Calculations on ψ-Au$_{3}$In$_{2}$ (-1% [11-20] uniaxial strain) with PET-OMat-S (machine-learned potential) yield a volume of 22 A^3/atom.
Calculations on rhombohedral LiNbS$_{3}$ (lithium niobium sulfide) (space group R-3, No. 148) (+1.5% [1-100] uniaxial strain) with PBEsol yield a calculated minimum vertical band gap of 1.073 eV.
Calculations on monoclinic ordered Ga$_{0.5}$Al$_{1.5}$O$_{3}$ (space group Cm, No. 8) (+0.75% equibiaxial strain in (001)) with PET-MAD-S 1.6 (machine-learned potential) yield a volume of 10 A^3/atom.
Calculations on rhombohedral AuAlSSe (space group R3m, No. 160) with PBE+D3(BJ) (remark: doubtful) yield an average distance from the Al site to its 7 nearest neighbors of 2.868 Å.
Calculations on hexagonal ordered MnSe$_{0.5}$Te$_{0.5}$ (space group P-6m2, No. 187) (-0.8% equibiaxial strain in (0001)) with PBE yield a maximum atom-resolved spin moment of 3.868 Bohr magnetons, an E(ε) − E(0) of 1.058 meV/atom and an average in-plane normal stress (+ tensile, − compressive) of -0.695 GPa.
With LDA, we obtain for trigonal ordered Si$_{0.5}$Ge$_{0.5}$ (space group P3m1, No. 156) an elastic stiffness coefficient c$_{33}$ of 181.1 GPa, an elastic stiffness coefficient c$_{44}$ of 52.32 GPa, a ν$_{VRH}$ of 0.224, a hardness (Vickers, empirical estimate) of 8.758 GPa, a longitudinal acoustic velocity (polycrystalline average) of 6.392 km s⁻¹ and a transverse sound velocity v$_{t}$ of the polycrystalline aggregate of 3.812 km s⁻¹.
With PBEsol, we obtain for Ag3AsSe3 (space group R3c) (at 1.5 GPa) (remark: doubtful: the gap is so narrow that the bands may be inverted) a CBM effective mass of 0.43 m0.
With SevenNet-0 (machine-learned potential), we obtain for Na2YS2F (space group Cmmm) a heat of formation of -2.0 eV/atom.
Calculations on Na2WO4 (space group Cmcm) with r2SCAN (remark: without LO-TO splitting) yield a top zone-centre optical mode of 955 cm⁻¹. As measured, Na2WO4 (cubic spinel, Fd-3m) has a highest zone-centre phonon of 930 cm⁻¹ (ceramic, Raman spectroscopy).
Calculations on tetragonal TaSbO$_{5}$ (space group I4mm, No. 107) with PBE yield a heat of formation of -1.9 eV/atom.
With PBE, we obtain for CdRh2O4 (space group Fd-3m) a volume of 13 A^3/atom.
With PBEsol, we obtain for HfW3C2 (space group P63/mmc) a volume of 13 A^3/atom.
With HSE06, we obtain for tetragonal ordered Na$_{0.5}$Cs$_{0.5}$Cl$_{0.5}$I$_{0.5}$ (space group P4/mmm, No. 123) a calculated energy band gap of 4.5 eV.
Calculations on orthorhombic SbBN$_{2}$ (space group Cmm2, No. 35) with rev-vdW-DF2 yield an electronic DOS in a window of about ±0.2 eV centered on the Fermi energy of 0.369 states/eV per atom and an average electron speed at the Fermi level of 4.430 10⁵ m/s.
With r²SCAN+D3(BJ), we obtain for hexagonal NbSn$_{3}$Te$_{8}$ (niobium tin telluride) (space group P-6m2, No. 187) an electronic DOS in a window of about ±0.4 eV centered on the Fermi energy of 0.589 states/eV per atom.
With SevenNet-l3i5 (machine-learned potential), we obtain for monoclinic InScSi$_{2}$O$_{7}$ (space group C2, No. 5) a bulk elastic modulus of 153 GPa.
With rigid-ion Morse (force field), we obtain for wurtzite magnesium monoxide a Voigt–Reuss–Hill shear modulus of 28.03 GPa, an isotropic Young's modulus in the Voigt–Reuss–Hill (VRH) scheme of 77.78 GPa, an elastic stiffness coefficient c$_{11}$ of 171.6 GPa, an elastic stiffness coefficient c$_{12}$ of 116.5 GPa, an elastic stiffness coefficient c$_{13}$ of 103.4 GPa and an elastic stiffness coefficient c$_{33}$ of 109.0 GPa. In the lab, MgO (Fm-3m) shows a shear modulus of 130.2 GPa (experimental value quoted from Sinogeikin and Bass) and a Young's modulus of 303.4 GPa (ceramic).
With HSE06@PBE, we obtain for trigonal ordered Ga$_{0.625}$Al$_{0.375}$As (space group P3m1, No. 156) (P3m1 ordering, 12% unlike pairs) a calculated minimum vertical band gap of 1.246 eV.
Calculations on BiI3 (space group P-31m) with PBE+D3(BJ) (remark: without LO-TO splitting) yield a top zone-centre optical mode of 140 cm⁻¹.
With GFN1-xTB (tight binding), we obtain for trigonal ordered Ge$_{1.5}$Si$_{0.5}$C (space group P3m1, No. 156) (at 1 GPa) a volume of 16 A^3/atom.
With PBE, we obtain for rhombohedral ordered AgTa$_{0.5}$Nb$_{0.5}$O$_{3}$ (space group R3, No. 146) (remark: doubtful) a CBM effective mass of 1.04 m0.
Calculations on LaFe3B4O12 (space group R32) with PBEsol (remark: not the ground state; doubtful) yield a hole conductivity effective mass (directional harmonic mean) of 2.991 m0.
Calculations on cubic BaHfMoO$_{6}$ (barium hafnium molybdenum oxide) (space group F-43m, No. 216) with PBE yield a heat of formation of -2.7 eV/atom.
Calculations on tetragonal W$_{6}$CoPt intermetallic (space group P4/mmm, No. 123) with MACE-MPA-0 (machine-learned potential) yield a volume of 15 A^3/atom.
With PBE, we obtain for cubic La$_{2}$TiFeS$_{6}$ (lanthanum titanium iron sulfide) (space group Fm-3m, No. 225) (remark: doubtful) an electronic DOS in a window of about ±0.2 eV centered on the Fermi energy of 0.219 states/eV per atom.
With PBEsol, we obtain for HfVSiO6 (space group P3m1) (at 10 GPa) an electronic DOS in a window of about ±0.2 eV centered on the Fermi energy of 0.535 states/eV per atom, a spin polarization near the Fermi level of 100 % and a maximum atom-resolved spin moment of 1.207 Bohr magnetons.
Calculations on tetragonal germanium(IV) selenide (GeSe$_{2}$) (space group I-42d, No. 122) with PBEsol yield a volume of 27 A^3/atom.
Calculations on orthorhombic Pd$_{5}$RuGe$_{3}$ (palladium ruthenium germanide) (space group Amm2, No. 38) with PBEsol yield a calculated energy band gap of 0.0 eV.
With LDA, we obtain for wurtz-stannite MgCu$_{2}$SiSe$_{4}$ (-3% [100] uniaxial strain) a hole conductivity effective mass (directional harmonic mean) of 0.337 m0.
With Stillinger-Weber (force field), we obtain for a 2D sheet of molybdenum(IV) selenide (MoSe$_{2}$) (in-plane strain: +1%, biaxial) an E(ε) − E(0) of 2.612 meV/atom and an average in-plane stress σ$_{2D}$ (+ tensile, − compressive) of 1.294 N/m.
Calculations on orthorhombic Na$_{2}$Zn$_{2}$CTe (space group Pmm2, No. 25) with MS2 yield a calculated energy band gap of 0.3 eV.
With r2SCAN, we obtain for alpha-tungstia (space group P4/nmm, No. 129) (-3% (001) biaxial strain, out-of-plane dimension fixed) (remark: doubtful) a hole conductivity effective mass (directional harmonic mean) of 1.521 m0.